GW (G0W0@PBEsol) gives LiPN<sub>2</sub> in I-42d a calculated smallest direct gap of 6.210 eV.
GLLB-SC predicts that NaCl (+1.6% strain along [110], no Poisson relaxation) has a calculated smallest direct gap of 9.438 eV. As measured, unstrained NaCl (Fm-3m) has a band gap of 9.0 eV.
GW (G0W0@PBE) predicts that 2H-SnS<sub>2</sub> in P-3m1 ((0001) plane strained biaxially by +1%, remaining dimensions unchanged) has a calculated smallest direct gap of 2.193 eV. Measurements on unstrained SnS2 (CdI2 type, P-3m1) find a smallest direct gap of 2.88 eV (single crystal, forbidden direct transitions, optical absorption).
LDA predicts that zinc-blende TiC in F-43m has a calculated smallest direct gap of 0.332 eV.
HSE06@PBE gives cubic KTaO<sub>3</sub> (biaxially strained by -2% in the (001) plane) a calculated smallest direct gap of 4.590 eV. In experiments on unstrained KTaO3 (Pm-3m), the smallest direct gap is 4.15 eV (295 K, spectroscopic ellipsometry).
HSE06 gives cubic perovskite LiBaF<sub>3</sub> a calculated smallest direct gap of 8.714 eV. Measurements on it find an optical gap of 10.08 eV (single crystal, VUV absorption edge).
PBE gives cubic BN (at p = 6 GPa) a calculated smallest direct gap of 8.875 eV. In the lab, BN (hexagonal layered, P63/mmc) shows a smallest direct gap of 6.36 eV (film, 300 K, photocurrent excitation spectroscopy).
HSE06@PBE predicts that ordered Ga<sub>0.75</sub>Al<sub>0.25</sub>N in I-42m has a calculated smallest direct gap of 3.635 eV. In experiments on Ga0.75Al0.25N (alloy, P63mc), the band gap is 3.95 eV (film, 106 nm, 300 K, spectroscopic ellipsometry).
HSE06@PBE predicts that Ag2PtCl6 in Fm-3m, no. 225 has a calculated smallest direct gap of 2.736 eV.
PBE0 predicts that GaAs (-1.5% strain applied along the [001] axis) has a calculated smallest direct gap of 1.896 eV. Experiment gives unstrained GaAs (sphalerite, F-43m) a band gap of 1.42 eV (298 K).
HSE06 gives ordered Ge<sub>0.75</sub>Si<sub>0.25</sub> in P-4m2 (+4.5% strain applied along the [001] axis) a calculated smallest direct gap of 1.199 eV.
r2SCAN gives KO<sub>3</sub>Br in R3m (biaxially strained by +2.4% in the (0001) plane) a calculated smallest direct gap of 4.179 eV.
GLLB-SC predicts that sinoite (Si<sub>2</sub>N<sub>2</sub>O) (+3% strain along [010], no Poisson relaxation) has a calculated smallest direct gap of 7.809 eV.
GW (G0W0@PBEsol) predicts that ordered In<sub>0.5</sub>Ga<sub>0.5</sub>N in R3m (+1.5% strain applied along the [0001] axis) has a calculated smallest direct gap of 0.775 eV. When In0.5Ga0.5N (alloy, wurtzite, P63mc) is measured, the band gap is 1.75 eV (film, 295 K, optical absorption).
PBE gives cristobalite-type BAsO4 in I-4 (at 9 GPa) a calculated smallest direct gap of 4.754 eV.
GLLB-SC predicts that B3AlN4 in P3m1 has a calculated smallest direct gap of 7.171 eV.
HSE06 gives GeSi3 in P3m1 (+0.8% biaxial strain in the (0001) plane) a calculated smallest direct gap of 1.302 eV.
HSE06 gives ScGaAl<sub>2</sub>N<sub>4</sub> in P-42m (biaxially strained by +2.4% in the (001) plane) a calculated smallest direct gap of 4.518 eV.
TPSS predicts that zinc-blende BP in F-43m (at p = 6 GPa) has a calculated smallest direct gap of 3.756 eV. When BP (F-43m) is measured, the smallest direct gap is 4.25 eV (film, photo- and electroreflectance).
PBEsol gives ordered AlP<sub>0.25</sub>As<sub>0.75</sub> in R3m a calculated smallest direct gap of 1.999 eV.
HSE06+D3(BJ) gives cubic BAs in F-43m (+2% biaxial strain in the (001) plane) a calculated smallest direct gap of 3.767 eV. Experiment gives unstrained BAs (zinc blende, F-43m) a smallest direct gap of 4.12 eV (300 K, spectroscopic ellipsometry).
HSE06@PBE predicts that AlBP<sub>2</sub> in P-4m2 has a calculated smallest direct gap of 1.454 eV.
PBEsol predicts that Föppl-structure LiO (biaxially strained by +3% in the (11-20) plane) has a calculated smallest direct gap of 1.976 eV. Experiment gives unstrained LiO (P63/mmc) an optical gap of 3.0 eV (powder, 295 K, UV/Vis diffuse reflectance).
revPBE+D3(BJ) predicts that tetragonal CsAuI<sub>3</sub> perovskite in I4/mmm has a calculated smallest direct gap of 0.444 eV. Measurements on it find an optical gap of 1.31 eV (distorted perovskite, optical reflectivity).